Computed values

trigonal Mg2CdZnO4 (P3m1, no. 156), (11-20) surface plane, 4.9 Å film / SevenNet-l3i5 (machine-learned potential) / surface energy: 0.98 J/m2
rhombohedral Sb, (11-20) surface plane, 6.6 Å film / PBE / surface energy: 0.39 J/m2
cubic Mg3Cd (Pm-3m, no. 221) / PBE / density of states within about 0.2 eV of the Fermi level: 0.406 states/eV per atom / mean Fermi velocity: 10.40 10⁵ m/s
rutile-type CoF2, under -1.6% of biaxial strain in the (001) plane / HSE06 / calculated widest gap near the Fermi level: 4.854 eV / calculated gap between filled and empty levels: 4.854 eV / largest spin moment on one atom: 2.624 μB; vs expt.: unstrained CoF2 (P42/mnm): ordered moment 2.57 μB (for Co, at a low temperature)
In3Al3SbP5 (Cm) / LDA / hole mass (harmonic mean over directions): 0.251 m_e / energy of mixing from InAlSb2 and InAlP2 in the R3m structure: 10.09 meV/atom
tetragonal Sr2ZrTiO6 (I4/m, no. 87) / PBEsol / calculated widest gap near the Fermi level: 2.704 eV / calculated gap between filled and empty levels: 2.704 eV
ScFe2 (Fd-3m), Y substituting for Sc, 1 in 8 / PBE (remark: doubtful: the average over energy may be far from the value at the Fermi level itself, and can even change the other way) / spin polarisation near the Fermi level: 1.47 %
WMoS2Te2, ultrathin sheet, under +2.4% of biaxial strain in its plane / PBEsol / lattice constant a: 3.405 Å / lattice constant b: 5.827 Å / height between the outermost atoms: 3.615 Å
Ti2CO2 (I-4m2), sheet, 1 layer / PBE+D3(BJ) / hole mass (harmonic mean over directions): 5.046 m_e
In2TeSe (P63mc), sheet, 3 layers / LDA / cleavage energy: 0.16 J/m2
trigonal Hf3S5Se (P3m1, no. 156), point defect As(S) (site 1 of 5), 1 in 20 / PBE+D3(BJ) / substitution energy: 2.70 eV
Sb2Sn2O7 (Fd-3m) / SevenNet-0 (machine-learned potential) / shear modulus (Hill average): 65.01 GPa / Young's modulus (Hill average): 172.1 GPa / elastic constant C11: 259.8 GPa / elastic constant C12: 114.4 GPa / elastic constant C44: 60.31 GPa / highest zone-centre vibration of the computed cell: 672.2 cm⁻¹